[LDA] Na₄AuI₂Cl (P2/m): volume per atom = 26.4 Å³ per atom
[PET-MAD-S 1.6 (machine-learned potential)] AlPt₂Zn₂Ga₂ (R-3m): volume per atom = 15.5 Å³ per atom
[PBEsol] WNi3 (I4/mmm): volume per atom = 11.5 Å³ per atom
[r²SCAN] Mn4STe3 (R3m) (remark: not the ground state): volume per atom = 29.7 Å³ per atom
[MACE-MPA-0 (machine-learned potential)] YGa₄AlAs₆ (P3m1): volume per atom = 25.2 Å³ per atom
[EAM (force field)] α-cobalt (P6₃/mmc), +1% uniaxial strain along [1-100]: volume per atom = 11.2 Å³ per atom; vs experimental value: unstrained Co (P63/mmc): volume = 11.07 Å³/atom (diffraction)
[HSE06] MgLa₂SnO₆ (R-3), +1.6% uniaxial strain along [0001]: volume per atom = 13.0 Å³ per atom
[PBEsol] ZrAuCu (I4mm): volume per atom = 16.7 Å³ per atom
[PET-OMat-S (machine-learned potential)] Pd5PtCu2 (I4/mmm): volume per atom = 14.5 Å³ per atom
[HSE06] Mn₈N (Fm-3m): volume per atom = 16.7 Å³ per atom
[HSE06] D022 hafnium trialuminide: volume per atom = 17.2 Å³ per atom
[PBEsol+D3(BJ)] CsRbLi₄BiSb (Pmm2), at 4 GPa: volume per atom = 24.4 Å³ per atom